| crystal | space group | system | theory | remark | result | experimental value |
|---|---|---|---|---|---|---|
| Ba2AuIn4Ge3 | C222 | - | DFT-r2SCAN | - | lattice parameter a 7.040 Å; lattice parameter b 7.066 Å; unit-cell edge length c 10.84 Å | - |
| BaNbO3 | P6_3/mmc, hexagonal | Sb dopant on a Nb site (SbNb), 1-in-8 replacement | DFT-PBEsol | - | near-Fermi-level density of states (DOS, window half-width ≈ 0.4 eV) 0.164 states/eV per atom | - |
| NbW2Mo | - | slab model of the (010) surface, film thickness ~9 Å, plane indexed on the ordered lattice, V replacing the outermost Mo atoms | DFT-PBEsol | - | work function 4.7 eV | - |
| SbS2 | C2/m, monoclinic | Te dopant on a S site (TeS) (site 1 of 4), dopant: Te, 4.17% | SCAN0 | - | calculated width of the largest electronic gap close to E_F 2.418 eV; calculated E_gap (HOMO-LUMO) 2.418 eV | - |
| discandium carbide | P-3m1, trigonal | Li dopant on a Sc site (LiSc), 1-in-18 replacement | r2SCAN+D3(BJ)-ATM+SOC | - | near-Fermi-level density of states (DOS, window half-width ≈ 0.4 eV) 0.640 states/eV per atom | - |
| CaSiN2 | I-42d | - | DFT-HSE06 | - | calculated bandgap energy 5.4 eV | CaSiN2 (orthorhombic, Pbca): optical gap = 4.16 eV (powder, diffuse reflection spectrum) |
| α-copper(II) pyrovanadate | - | - | PBEsol+DMFT | not the ground state | largest lasting magnetic moment of any d shell in the paramagnetic regime 0.888 μB; maximum short-time (τ = 0) d-shell moment 0.967 μB | - |
| PdAgF6 | P-1, triclinic | Cl dopant on a F site (ClF) (site 1 of 6), 1-in-36 replacement | DFT-PBEsol | doubtful: the average over energy may be far from the value at the Fermi level itself, and can even change the other way | near-Fermi-level density of states (DOS, window half-width ≈ 0.4 eV) 0.587 states/eV per atom | - |
| V4AuAlB2 | Amm2, orthorhombic | - | DFT-r2SCAN | - | lattice parameter a 13.31 Å; lattice parameter b 2.961 Å; unit-cell edge length c 5.131 Å; volumetric mass density 7.378 g/cm^3; avg. NN distance r_NN 2.239 Å; average distance d_avg from Al to the 12 nearest atoms 2.843 Å | - |
| CoPt3Ni4 | P4/mmm, tetragonal | Fe dopant on a Pt site (FePt) (site 1 of 2), dopant: Fe, 16.7% | DFT-PBEsol | - | near-Fermi-level density of states (DOS, window half-width ≈ 0.4 eV) 1.238 states/eV per atom; degree of spin polarisation around E_F -43.82 %; total spin moment per cell 12.86 μB; maximum site-projected spin moment 3.013 μB | - |
| ZrTiSe4 | C2/m | - | r2SCAN+D3(BJ) | - | lattice parameter a 13.74 Å; lattice parameter b 3.670 Å; unit-cell edge length c 6.359 Å; volumetric mass density 5.305 g/cm^3; avg. NN distance r_NN 2.588 Å; ∠(a, c) of the conventional cell 117.4 ° | - |
| CaPdAgZn | R3m, rhombohedral | Pt dopant on a Pd site (PtPd), 1-in-8 replacement | DFT-PBEsol | - | near-Fermi-level density of states (DOS, window half-width ≈ 0.4 eV) 0.395 states/eV per atom | - |
| La2Cd2PSbO2 | P4mm, tetragonal | neutral Cd antisite on the Sb site (CdSb), pure-element reservoirs, 32-atom supercell | DFT-r2SCAN | doubtful | defect formation energy 1.9 eV | - |
| YbZnPb | - | (10-10) film, about 8 Å thick, with Li for the outermost Zn | DFT-PBEsol | doubtful | work function 3.6 eV | - |
| Co3Si | Cmcm, orthorhombic | (010)-oriented surface, film 3.7 angstroms in thickness | DFT-r2SCAN | - | near-Fermi-level density of states (DOS, window half-width ≈ 0.2 eV) 0.586 states/eV per atom; degree of spin polarisation around E_F -37.89 %; maximum site-projected spin moment 1.904 μB | - |
| Hf4NiGe4 | C2/m, monoclinic | - | DFT-PBEsol | - | near-Fermi-level density of states (DOS, window half-width ≈ 0.2 eV) 0.496 states/eV per atom; arithmetic mean of the Voigt and Reuss shear moduli 85.42 GPa; Young's modulus E in the Hill approximation 216.0 GPa; polycrystalline Poisson's ratio ν (Hill average) 0.265; longitudinal wave velocity of the polycrystalline aggregate 4.787 km s⁻¹; transverse sound velocity v_t of the polycrystalline aggregate 2.709 km s⁻¹ | - |
| CaNbPd6 | P4/mmm, tetragonal | - | DFT-r2SCAN | - | lattice parameter a 4.003 Å; unit-cell edge length c 8.047 Å | - |
| FePd2Cu | - | slab model of the (100) surface, thickness ≈ 8 Å, indexed as {110} in the underlying tetragonal cell, Ni substituted for the outermost Cu | DFT-r2SCAN | - | near-Fermi-level density of states (DOS, window half-width ≈ 0.2 eV) 0.703 states/eV per atom; degree of spin polarisation around E_F -60.43 %; maximum site-projected spin moment 3.562 μB | - |
| In2Al3P2As3 | C2 | - | DFT-PBEsol | - | longitudinal wave velocity of the polycrystalline aggregate 5.328 km s⁻¹; transverse sound velocity v_t of the polycrystalline aggregate 2.940 km s⁻¹; Debye temperature from elastic wave velocities 339.7 K | - |
| Zr2TiS3Se3 | - | Sn dopant on a Zr site (SnZr) (next to 3 S and 3 Se) in a sheet, 1-in-6 replacement | HISS | - | calculated width of the largest electronic gap close to E_F 1.128 eV; calculated E_gap (HOMO-LUMO) 1.128 eV | - |
| TiTa2W8 | C2/m, monoclinic | (100)-oriented surface, film 15.6 angstroms in thickness | vdW-DF3-opt1 | - | near-Fermi-level density of states (DOS, window half-width ≈ 0.2 eV) 0.741 states/eV per atom | - |
| Mn6GaGe | P-6m2 | Fe substituting for Mn (site 2 of 2), 1 in 18 | DFT-PBEsol | doubtful | lattice parameter a 5.069 Å; unit-cell edge length c 4.106 Å; average distance from the dopant site to its 12 nearest neighbors 2.531 Å; ΔV_atom/V_atom 1.309 % | - |
| TiSnSe4 | P2/c, monoclinic | - | rVV10 | - | bulk modulus B_0 36 GPa | - |
| Hf3VS4Se4 | Pm, monoclinic | nanosheet, 2 ML | rVV10 | - | near-Fermi-level density of states (DOS, window half-width ≈ 0.2 eV) 0.376 states/eV per atom; degree of spin polarisation around E_F 87.06 %; maximum site-projected spin moment 1.161 μB | - |
| Nb5PdSe8 | Pm | far pair | DFT-r2SCAN | - | near-Fermi-level density of states (DOS, window half-width ≈ 0.4 eV) 0.395 states/eV per atom; pairwise interaction energy ΔE_int (positive = repulsive) 0.089 eV | - |
| Ti2Si3Ge | C2, monoclinic | - | DFT-r2SCAN | - | cell volume per atom 14 Å3/atom | - |
| Ga4SiGeSe2 | I-4, tetragonal | - | DFT-HSE06 | - | harmonic average of the effective mass of holes over crystal directions 0.184 m_e; excess enthalpy over a mechanical mixture of I-42d Ga2GeSe and I-42d Ga2SiSe 0.328 meV atom⁻¹ | - |
| double perovskite lanthanum zinc titanate | - | Cl dopant on an O site (ClO) (site 3 of 3), 1-in-24 replacement | DFT-HSE06 | - | substitution energy E_sub 4.0 eV | - |
| Sr5Au4Ge | P4/mmm, tetragonal | (110)-oriented surface, film 10.6 angstroms in thickness | DFT-r2SCAN | - | calculated bandgap energy 0.0 eV | - |
| VCo4Al5 | P4/mmm, tetragonal | neutral vanadium vacancy defect (Va_V), 40 atoms per supercell | DFT-r2SCAN | - | near-Fermi-level density of states (DOS, window half-width ≈ 0.4 eV) 0.448 states/eV per atom | - |
| La3Al3Ga | Imm2, orthorhombic | - | SG4 | - | calculated bandgap energy 0.0 eV | - |
| cubic BZO | - | Na dopant on a Zr site (NaZr), 1-in-8 replacement | DFT-HSE06 | - | calculated width of the largest electronic gap close to E_F 3.685 eV; calculated E_gap (HOMO-LUMO) 0.000 eV; maximum site-projected spin moment 0.408 μB | undoped BaZrO3 (cubic perovskite, Pm-3m): band gap = 4.8 eV (powder, UV-visible spectroscopy) |